When Zr6P2N [#12] is calculated with r2SCAN, the elastic shear modulus is 80 GPa and the Young's modulus of elasticity is 204 GPa.
We ran r²SCAN+rVV10 on the scandium bismuth selenide Sc3Bi2Se [#194] and found that its elastic shear modulus is 42 GPa and its Young's modulus of elasticity is 105 GPa.
We ran r2SCAN on half-Heusler ZrIrAs [F-43m] and found that its elastic shear modulus is 68 GPa and its Young's modulus of elasticity is 179 GPa.
We ran r²SCAN+U+rVV10 on GdCuO2 [R-3m] and found that its elastic shear modulus is 31 GPa and its Young's modulus of elasticity is 86 GPa.
When MoGeAs [#12] is calculated with r2SCAN, the elastic shear modulus is 103 GPa.
When L10 PtMn is calculated with r2SCAN, the elastic shear modulus is 95 GPa and the Young's modulus of elasticity is 243 GPa.
When the Fe-Co compound Fe3Co [#123] is calculated with r2SCAN, the elastic shear modulus is 101 GPa and the Young's modulus of elasticity is 258 GPa.
When Fe2CoGe [Pmmn] is calculated with r2SCAN, the elastic shear modulus is 59 GPa and the Young's modulus of elasticity is 157 GPa.
When MnZnGe [P4/nmm] is calculated with r2SCAN, the elastic shear modulus is 43 GPa and the Young's modulus of elasticity is 106 GPa.
When BaGa4Se7 (Pc) is measured, the Young's modulus is 57.6 GPa (single crystal, 289.85 K, nanoindentation). When the barium gallium selenide BaGa4Se7 [#7] is calculated with r2SCAN, the elastic shear modulus is 15 GPa and the Young's modulus of elasticity is 39 GPa.
We ran r2SCAN on Zr5Ge2Sb2 [Cmcm] and found that its elastic shear modulus is 78 GPa and its Young's modulus of elasticity is 193 GPa.
When the nickel platinum oxide NiPt3O6 [#65] is calculated with r²SCAN+U+rVV10, the elastic shear modulus is 74 GPa and the Young's modulus of elasticity is 201 GPa.
We ran r²SCAN+D4 on NdB [Cmcm] and found that its elastic shear modulus is 29 GPa and its Young's modulus of elasticity is 75 GPa.
We ran r2SCAN on the potassium dysprosium oxide KDyO2 [#166] and found that its elastic shear modulus is 56 GPa and its Young's modulus of elasticity is 139 GPa.
In the lab, SnCu3 (Pmmn) shows a shear modulus of 46.7 GPa (ultrasonic pulse-echo). In the lab, SnCu3 (phase not stated) shows a Young's modulus of 134 GPa. When epsilon-SnCu3 [#63] is calculated with r2SCAN, the elastic shear modulus is 46 GPa and the Young's modulus of elasticity is 123 GPa.
We ran r²SCAN+U on the copper titanium oxide CuTiO3 [#2] and found that its elastic shear modulus is 69 GPa and its Young's modulus of elasticity is 179 GPa.